Simulation summary

Measurements on AlN (P63mc) find a band gap of 6.2 eV (2H, direct).
Task: estimate the GW (G0W0@PBEsol) result for AlN.
Answer: calculated smallest valence-to-conduction band gap at the same k-point 5.587 eV

Q: What does GW (G0W0@PBE) give for trigonal ordered AlAs0.5Sb0.5 (P3m1, #156) (-1% (0001) biaxial strain)?
A: The calculated smallest valence-to-conduction band gap at the same k-point is 0.936 eV.

In experiments on unstrained GeO2 (hexagonal, quartz type, P3121), the band gap is 6.6 eV.
Q: What does r2SCAN+D3(BJ) give for alpha-quartz GeO2 (+1.2% (0001) biaxial strain)?
A: The calculated smallest valence-to-conduction band gap at the same k-point is 3.908 eV.

Q: What does HSE06@PBE give for TeO3 (R-3c) (-1.5% biaxial strain in the (0001) plane)?
A: The calculated smallest valence-to-conduction band gap at the same k-point is 2.734 eV.

Q: What does HSE06@PBE give for a sheet of In2GaSe3?
A: The calculated smallest valence-to-conduction band gap at the same k-point is 2.543 eV.

As measured, unstrained KF (Fm-3m) has a band gap of 10.8 eV.
Task: estimate the PBEsol+D3(BJ) result for KF (Fm-3m) (+2.4% biaxial strain in the (111) plane).
Answer: calculated smallest valence-to-conduction band gap at the same k-point 6.235 eV

Q: What does HSE03 give for orthorhombic ordered ZrGe0.5Si0.5O4 (Pmmm, #47)?
A: The calculated smallest valence-to-conduction band gap at the same k-point is 2.838 eV.

Q: What does HSE06+D3(BJ)-ATM give for monoclinic ordered In0.375Ga0.5Al0.125As (Pm, #6) (in the In3Ga4AlP8 lattice)?
A: The calculated smallest valence-to-conduction band gap at the same k-point is 1.445 eV.

In experiments on Rb2SnCl6 (Fm-3m), the optical gap is 4.42 eV (powder, diffuse reflectance).
Q: What does DFT (LDA) give for vacancy-ordered double perovskite Rb2SnCl6?
A: The calculated smallest valence-to-conduction band gap at the same k-point is 2.311 eV.

As measured, GaP0.5As0.5 (alloy, F-43m) has a smallest direct gap of 2.04 eV (polycrystal, 1e+17 carriers per cm³, 300 K, electroreflectance).
Task: estimate the DFT (LDA) result for Ga2PAs (Cm) (-3% biaxial strain in the (100) plane, other dimensions held).
Answer: calculated smallest valence-to-conduction band gap at the same k-point 1.311 eV

Experimentally, LiNbO3 (R3c) has a smallest direct gap of 4.0 eV (single crystal, 298 K, direct transition).
Task: estimate the PBE0@PBE result for ilmenite-type LiNbO3 (R-3, #148).
Answer: calculated smallest valence-to-conduction band gap at the same k-point 6.631 eV

Task: estimate the DFT-PBEsol result for rhombohedral BiAlO3 (R3c, #161) (under 5 GPa pressure).
Answer: calculated smallest valence-to-conduction band gap at the same k-point 2.876 eV